According to r²SCANh, hexagonal Dy(OH)3 (remark: without LO-TO splitting) has a top zone-centre optical mode of 3852 1/cm. In experiments on Dy(OH)3 (P63/m), the highest zone-centre phonon is 3600 cm⁻¹ (powder, Raman).
At the PBEsol level, orthorhombic MgGeN2 shows a bulk modulus of 154 GPa.